With PBE+D3(BJ), we obtain for Janus SnSSe (space group P3m1) a density of 5.291 g/cm³, a mean distance to the nearest neighbour of 2.643 Å, a lattice constant a of 3.754 Å, a lattice constant c of 5.909 Å and a mean distance from the Sn site to its 6 nearest neighbours of 2.657 Å.
With DFT-r2SCAN, we obtain for orthorhombic ordered Ta₀.₂₅Nb₀.₇₅O₂ (space group Pmmm) a longest distance from Ta to its first shell of neighbours of 2.055 Å.
In the lab, Ti0.5Zr0.5O2 (alloy, Pbcn) shows a band gap of 3.65 eV (diffuse reflectance at room temperature). Calculations on tetragonal ordered Ti₀.₅Zr₀.₅O₂ (space group I4̄m2) with GW (G0W0@PBE) yield a calculated band gap of 3.8 eV.
With DFT-PBE, we obtain for monoclinic ordered Cd₀.₅Zn₀.₅WO₄ (space group P2) (+2.4% strain along the [100] axis, no transverse cell relaxation) (remark: doubtful) a mean electron mass of 1.59 m_e.
With SevenNet-l3i5 (machine-learned potential), we obtain for Cs2FeCl4 (space group I4/mmm) a volume of 32 Å³/atom.
Calculations on rhombohedral Mo₂PS₂ (space group R3̄m) (at 3 GPa) with PBE+D3(BJ) yield a lattice constant a of 3.100 Å, a lattice constant c of 27.33 Å, a density of 6.284 g/cm³, a mean distance to the nearest neighbour of 2.388 Å, a shortest distance from S to its first shell of neighbours of 2.349 Å and a longest distance from S to its first shell of neighbours of 2.349 Å.
Calculations on tetragonal In₂Ga₅N₇ (space group I4̄m2) with DFT-PBEsol yield a mean electron mass of 0.10 m_e.
Experiment gives unstrained Y2O3 (cubic, Ia-3) a band gap of 5.6 eV. With DFT (LDA), we obtain for bixbyite Y₂O₃ (+2.4% biaxial strain parallel to (001)) a calculated smallest direct gap of 3.812 eV.
Calculations on orthorhombic Sc₂AlN₃ (space group Immm) (-0.5% biaxial strain parallel to (001)) with MS2 yield a calculated smallest direct gap of 1.947 eV.
With PBEsol+D3(BJ), we obtain for Li5NCl2 (space group R-3m) a volume of 13 Å³/atom.
With DFT-r2SCAN, we obtain for GaAlS3 (space group Cc) (+0.75% biaxial strain in the (001) plane) a calculated smallest direct gap of 2.769 eV.
Experimentally, unstrained MnCoGe (Ni2In type, P63/mmc) has a saturation moment per atom of 0.9 μB. Calculations on hexagonal MnCoGe (space group P6₃/mmc) (+2% biaxial strain parallel to (0001), zero out-of-plane strain) with DFT-PBEsol yield a net moment of 1.0 μB/atom.
With AM05, we obtain for a sheet of VSe2 a spin polarisation near the Fermi level of -9.28 %.
Calculations on monoclinic ordered Ga₀.₆₂₅Al₀.₃₇₅N (space group Cm) with DFT-PBE yield a shortest distance from N to its first shell of neighbours of 1.900 Å and a longest distance from N to its first shell of neighbours of 1.984 Å.
Calculations on orthorhombic GaNbO₄ (space group Pmc2₁) with DFT-PBEsol yield a bulk modulus of 27 GPa.
With DFT-PBEsol, we obtain for cubic TiO₂ (space group Fm3̄m) (using the ZrO₂ cell parameters) a lowest optical phonon at the zone centre (negative if imaginary) of -255.8 cm⁻¹.
In the lab, Ni (Fm-3m) shows a shear modulus of 76 GPa (electroformed), a Young's modulus of 210 GPa (fcc) and a C11 of 248.1 GPa (fcc, 298 K). With optB86b-vdW, we obtain for Ni a density of states within about 0.2 eV of the Fermi level of 1.688 states/eV per atom, a mean Fermi velocity of 2.771 10⁵ m/s, a spin polarisation near the Fermi level of -79.69 %, a shear modulus (Hill average) of 98.71 GPa, a Young's modulus (Hill average) of 256.4 GPa and an elastic constant C11 of 294.1 GPa.
With PET-MAD-S 1.6 (machine-learned potential), we obtain for monoclinic ordered Ta₀.₅Nb₀.₅As₀.₂₅P₀.₇₅ (space group Cm) an energy of formation of -1.0 eV/atom.
With DFT-PBEsol, we obtain for tetragonal TeSe₂ (space group P4₃2₁2) (-1% biaxial strain parallel to (110)) a mean electron mass of 0.22 m_e.
With DFT-HSE06, we obtain for Sc2MnAlO6 (space group P4/mmm) (at 8 GPa) a calculated band gap of 0.0 eV.
Calculations on orthorhombic TiNbO₄ (space group Pmma) (-0.75% axial strain in the [010] direction) with DFT-r2SCAN (remark: doubtful: the average over energy may be far from the value at the Fermi level itself, and can even change the other way) yield a density of states within about 0.4 eV of the Fermi level of 0.599 states/eV per atom.
Calculations on orthorhombic In₂AlN₃ (space group Cmc2₁) (-0.8% biaxial strain parallel to (100)) with PW91 yield a volume of 14 Å³/atom.
With LDA (VWN), we obtain for monoclinic MoS₂ (space group P2₁/m) a density of states within about 0.4 eV of the Fermi level of 0.331 states/eV per atom.
Calculations on rhombohedral Au₆CdZrSe₆ (space group R3) (at 4 GPa) with HSEsol yield a calculated band gap of 0.7 eV.